{"compound": "Ge2N2O", "space_group": "Cmc21", "method": "r2SCAN", "B0 [GPa]": 85}
{"compound": "ordered In0.2Ga0.8As", "space_group": "Imm2", "method": "PET-MAD-S 1.6 (machine-learned potential)", "Debye temperature from elastic constants [K]": 301.8}
{"compound": "Cs2ZrBrCl5", "space_group": "Cm", "method": "WC", "remark": "doubtful: it includes the strain energy of another functional's geometry", "mixing enthalpy with respect to P-3m1 Cs2ZrCl6 and P-3m1 Cs2ZrBr6 [meV/atom]": 2.087}
{"compound": "Mg2PtAg", "space_group": "Fm-3m", "method": "WC", "ΔEf [eV/atom]": -0.56}
{"compound": "quartz (SiO2)", "space_group": "P3221", "method": "r2SCAN", "lowest zone-centre optic mode frequency (negative when imaginary) [cm^-1]": 129.3, "average lattice thermal conductivity at room temperature [W/m·K]": 6.686, "phonon thermal conductivity κph in the plane normal to c at room temperature [W/m·K]": 5.240, "c-axis κ_lat at room temperature [W/m·K]": 9.577, "lattice thermal conductivity (κxx + κyy + κzz)/3 at room temperature with one isotope per element [W/m·K]": 6.701, "experiment": "thermal conductivity = 8.8 W/(m K) (quartz, 283 K), thermal conductivity = 6.21 W/(m K) (single crystal, in the basal plane, 300 K, TPRC recommended value from compiled measurements), thermal conductivity = 10.4 W/(m K) (along c, 300 K, TPRC recommended value from measurements)"}
{"compound": "HfTiNbSe6", "space_group": "R3", "method": "rVV10", "density of states within about 0.4 eV of the Fermi energy [states/eV per atom]": 0.511, "modulus of rigidity (Hill average) [GPa]": 24.45, "Hill-averaged Young's modulus [GPa]": 60.68, "frequency of the highest optical mode at Γ in the computed cell [cm^-1]": 260.8, "mixing enthalpy with respect to R-3 Hf2NbSe6 and R-3 Ti2NbSe6 [meV/atom]": 5.711, "VRH Poisson's ratio": 0.241}
{"compound": "Cs2PdBr3Cl", "space_group": "Amm2", "method": "HSE06", "crystal density [g cm⁻³]": 3.604, "average nearest-neighbor distance ⟨dNN⟩ [Å]": 2.744, "lattice constant a [Å]": 4.851, "unit cell dimension b [Å]": 10.87, "lattice parameter c [Å]": 11.31, "average distance from the Br site to the atoms in its nearest-neighbour shell [Å]": 2.449}
{"compound": "Ru3Ga", "space_group": "Fm-3m", "method": "r²SCAN-L", "net magnetization [Bohr magnetons per atom]": 0.45}
{"compound": "CaN6", "space_group": "P21/m", "method": "PET-OMat-S (machine-learned potential)", "remark": "doubtful: the cell is unstable against strain in DFT", "B0 [GPa]": 20, "experiment": "CaN6 (Fddd): bulk modulus = 31 GPa"}
{"compound": "CsClF2", "space_group": "Pnnm", "method": "r²SCAN+D3(BJ)-ATM", "directionally averaged hole effective mass (harmonic mean) [m_e]": 4.210}
{"compound": "K2NaIrH6", "space_group": "Fm-3m", "system": "+1.6% biaxial strain in the (110) plane", "method": "r2SCAN", "crystal density [g cm⁻³]": 3.764, "average nearest-neighbor distance ⟨dNN⟩ [Å]": 1.980, "shortest Ir–neighbor distance in the first coordination shell [Å]": 1.684, "maximum distance from Ir to its first-shell neighbors [Å]": 1.685, "strain perpendicular to the (110) plane [%]": -0.789}
{"compound": "Zn3Cd2In2S8", "space_group": "F222", "system": "-2.4% biaxial strain in the (001) plane", "method": "PET-OMat-S+D3(BJ) (machine-learned potential)", "mean atomic volume [Å^3/atom]": 22.4}
{"compound": "InGa2P3", "space_group": "I-4m2", "system": "+2.4% biaxial strain in the (001) plane, other dimensions held", "method": "PBEsol", "lowest zone-centre optic mode frequency (negative when imaginary) [cm^-1]": 74.97}
{"compound": "Ir2PdGa3", "space_group": "P4/mmm", "system": "+3% shear strain between [100] and [001]", "method": "optB88-vdW", "density of states within about 0.2 eV of the Fermi energy [states/eV per atom]": 0.268, "strain energy per atom [meV/atom]": 1.174, "tangential stress [GPa]": 0.929}
{"compound": "Sn2BiSbTe5", "space_group": "R3m", "method": "r²SCAN+rVV10", "mean atomic volume [Å^3/atom]": 33.6}
{"compound": "Rb2AuCuSe2", "space_group": "C2/m", "system": "-1% uniaxial strain along [001]", "method": "r2SCAN", "remark": "without LO-TO splitting", "highest Γ-point phonon frequency [cm^-1]": 310}